According to DFT (LDA), the (100) surface of rutile VO2 in P42/mnm (9.2 Å film) has a DOS near E_F (about ±0.2 eV) of 0.434 states/eV per atom, a spin polarization near E_F of 86.51 % and a maximum site-projected spin moment of 1.490 μB.
At the DFT (LDA) level, a sheet of VSeTe in P-3m1, No. 164 (4L) shows a total magnetic moment per atom of 0.28 μB/atom.
At the DFT-PBE level, Hf2Nb4C5 in C2, No. 5 shows an atomic volume of 12.7 Å^3/atom.
According to DFT-r2SCAN, Mo substituting for Ti in TiNbAlC in P-3m1, No. 164 (1-in-8 replacement) has a DOS near E_F (about ±0.4 eV) of 0.351 states/eV per atom.
At the HSE06@PBE level, ordered RbBr0.5I0.5 in P4/mmm, No. 123 shows a calculated VBM–CBM gap of 4.37 eV.
According to DFT-PBEsol, the (010) surface of GaNbO4 in Cmmm (10.0 Å film) has an ionization potential of 7.25 eV.
According to PBE0@PBE, a neutral missing O atom in KO3Cl phase II in R3m, No. 160 (45 atoms per supercell) has a calculated widest gap in the density of states around E_F of 6.059 eV and a calculated occupied-unoccupied gap of 6.059 eV. In the lab, undoped KO3Cl (P21/m) shows a band gap of 8.0 eV (reflection and photoemission yield spectra).
According to DFT-PBE, Zr2HfSiO8 in Cmmm, No. 65 has a lattice constant a of 6.687 angstrom, a unit-cell parameter b of 6.689 angstrom and a length of lattice vector c of 6.259 angstrom.
At the DFT-PBEsol level, ordered Sc0.6Al0.4N in C2/m, No. 12 shows a lattice constant a of 10.09 angstrom, a unit-cell parameter b of 3.048 angstrom and a length of lattice vector c of 7.494 angstrom.
According to DFT-PBE, As substituting for S in S in P3221 (1 in 27) has a ΔE_sub of 0.46 eV.
At the HSE06@PBE level, a (0001) film of Si3N4 (around 7 angstroms thick, outermost nitrogen swapped out for arsenic) shows a calculated VBM–CBM gap of 1.91 eV.
According to PW91, ordered AlSb0.5As0.5 in Pmc2_1, No. 26 has a CBM effective mass of 0.14 mₑ.
According to DFT-PBE, the (100) surface plane of BaZnPF in P4/nmm, No. 129 (film thickness 6.3 Å) has a surface energy σ of 0.62 J/m2.
At the DFT-PBEsol level, ordered Mg0.25Cd0.75O in Pm, No. 6 shows a heat of formation of -1.43 eV atom⁻¹.
At the DFT (LDA) level, a sheet of ordered W0.5Mo0.5Se2 in Pmma, No. 51 (4L) shows a hole effective mass (harmonic mean over directions) of 0.819 mₑ.
At the DFT-PBEsol level, a neutral missing C atom (next to 4 Hf and 2 Ti) in ordered Hf1.5Ti1.5CN2 in Cm, No. 8 (36 atoms per supercell) shows a DOS near E_F (about ±0.4 eV) of 0.329 states/eV per atom.
At the DFT-PBE level, the (010) surface of CaAg in Cmcm (11.4 Å film) (remark: doubtful) shows a DOS near E_F (about ±0.2 eV) of 0.723 states/eV per atom.
According to PBE+D3(BJ), In9Ga3Se9Te2S in P31m, No. 157 has a mass density of 5.385 g/cc, a mean nearest-neighbour distance of 2.618 angstrom, a lattice constant a of 6.925 angstrom, a length of lattice vector c of 16.64 angstrom, an average distance from S to its 3 nearest neighbors of 2.518 angstrom and an average distance from Te to its 3 nearest neighbors of 2.810 angstrom.
At the DFT-PBEsol level, the (11-20) surface of ScAlN2 in R-3m (4.5 Å film) shows a mean nearest-neighbour distance of 2.055 angstrom, a separation of the film's two opposite outermost atomic planes of 3.089 angstrom and a minimum nearest-neighbour distance of 1.963 angstrom.
At the PET-MAD-S 1.6 (machine-learned potential) level, ThSc3As4 in Pm-3m, No. 221 shows a K_0 of 95 GPa.
At the PET-OMat-S+D3(BJ) (machine-learned potential) level, a sheet of SnSSe in C2/m (1 layer) shows a cleavage energy E_cl of 0.33 J/m2.
At the DFT-PBE level, Hf substituting for Zr in ZrAlB4 in Pmmm, No. 47 (1-in-4 substitution, +1% biaxial epitaxial strain on (001), i.e. {10-10} referred to the hexagonal parent cell) shows a DOS near E_F (about ±0.4 eV) of 0.178 states/eV per atom.
At the DFT-r2SCAN level, the (010) surface plane of Ta2CSe in Imm2, No. 44 (film thickness 4.8 Å) (remark: doubtful: it includes the strain energy of another functional's geometry) shows a surface energy σ of 2.20 J/m2.
At the DFT (LDA) level, PtPBr in P3m1, No. 156 shows a DOS near E_F (about ±0.2 eV) of 0.132 states/eV per atom.